Simulation summary

zinc-blende gallium arsenide in F-43m, +1% uniaxial deformation along [111]
functional: PBEsol
computed minimum direct band gap: 0.348 eV
experiment: unstrained GaAs (cubic, F-43m): band gap 1.4 eV (298 K)

BiSbTe3 in R3m, at p = 6 GPa
functional: r2SCAN
remark: doubtful: the k-mesh, or the interpolation on it, may be too coarse
electronic DOS in a window of about ±0.2 eV centered on the Fermi energy: 0.333 states/eV per atom

mercury sulfide in P63mc
functional: PBE
density: 7.130 g/cm^3
average nearest-neighbour interatomic distance: 2.600 Å
unit cell dimension a: 4.248 Å
length of lattice vector c: 13.87 Å
mean bond length between the Hg site and its 4 nearest neighbours: 2.601 Å
experiment: HgS (phase not stated): density 7.73 g/cm³

PbInLi2 in Fm-3m
functional: PBEsol
remark: doubtful
electronic DOS in a window of about ±0.2 eV centered on the Fermi energy: 0.331 states/eV per atom
Fermi velocity averaged over the Fermi surface: 11.64 10⁵ m/s

KCuVN2 in P-4m2
functional: LAK
electronic DOS in a window of about ±0.2 eV centered on the Fermi energy: 0.148 states/eV per atom
spin polarization near E_F: 99.98 %
maximum site-projected spin moment: 1.116 μ_B

LaAgTi2O6 in P4/mmm
functional: PBE
G_VRH: 79.73 GPa
Young's modulus E in the Hill approximation: 208.9 GPa
C11: 311.8 GPa
C12: 97.38 GPa
C13: 134.2 GPa

TiSnSe4 in P3m1, +1% biaxial strain in the (0001) plane
functional: PET-MAD-S 1.6+D3(BJ) (machine-learned potential)
strain energy per atom: 2.119 meV per atom
mean in-plane stress (negative in compression): 1.364 GPa

sodium lanthanum titanate in I-42m
functional: SevenNet-0 (machine-learned potential)
remark: without LO-TO splitting
top zone-centre optical mode: 779 1/cm

NbV2TiO8 in Pmmm, at p = 5 GPa
functional: PBEsol
net spin moment: 0.23 Bohr magnetons per atom

Mo2SeTe3 in Pm, -1% equibiaxial strain in (001)
functional: r2SCAN+D3(BJ)
electronic DOS in a window of about ±0.4 eV centered on the Fermi energy: 0.278 states/eV per atom
strain energy per atom: 2.236 meV per atom
mean in-plane stress (negative in compression): -1.546 GPa

FeCo2Pt in C2/m
functional: PBEsol
density: 12.50 g/cm^3
average nearest-neighbour interatomic distance: 2.508 Å
unit cell dimension a: 5.016 Å
b lattice parameter: 8.477 Å
length of lattice vector c: 2.555 Å
lattice parameter β (conventional cell): 115.6 deg

Na4H3F in Pm-3m, +1% uniaxial deformation along [110]
functional: r2SCAN
computed electronic band gap: 4.45 eV

Ga3In4As3Sb4 in Cm, at p = 3 GPa
functional: r2SCAN
longest In bond length in the first coordination shell: 2.784 Å
volume change: -4.953 %

AuTe2I in Pmma, +3% biaxial strain in the (010) plane
functional: PBE+D3
mean atomic volume: 32.6 A^3/atom
experiment: unstrained AuTe2I (Pmma): volume 30.24 Å³/atom (diffraction)

NiZnIn2 in P-3m1
functional: PBEsol
mean atomic volume: 18.8 A^3/atom

Si5C4Ge in Cm
functional: PBEsol
mean atomic volume: 12.0 A^3/atom

HfSnO4 in P-421m
functional: PBEsol
mean atomic volume: 12.3 A^3/atom

SnGe7SSe7 in Pm, +1.5% uniaxial deformation along [001]
functional: HSE06@PBE
computed electronic band gap: 1.10 eV

ScIn3O6 in R-3, ordered R-3 structure with 50% unlike-atom pairs
functional: PBEsol
formation energy: -2.14 eV/atom

B2NP in P-6m2
functional: GFN1-xTB (tight binding)
remark: doubtful: it relaxed to a cell whose proportions differ from the given one's by over 8%
softest optical mode frequency at q = 0 (negative if unstable): -472.4 1/cm

HfSSe, sheet, on the lattice of PtSSe
functional: HSE06
computed minimum direct band gap: 1.299 eV

Mg3PdCu8 in P-4m2
functional: MACE-MPA-0 (machine-learned potential)
B_0: 96 GPa

CoMgO2 in Cm, +0.5% equibiaxial strain in (100)
functional: PBE
maximum site-projected spin moment: 2.367 μ_B
strain energy per atom: 0.248 meV per atom
mean in-plane stress (negative in compression): 0.811 GPa

Ga2NiLa in Cmmm, at p = 6 GPa
functional: r2SCAN
unit cell dimension a: 4.148 Å
b lattice parameter: 17.30 Å
length of lattice vector c: 4.143 Å
density: 7.529 g/cm^3
average nearest-neighbour interatomic distance: 2.585 Å
shortest center-to-vertex distance in the La coordination polyhedron: 3.162 Å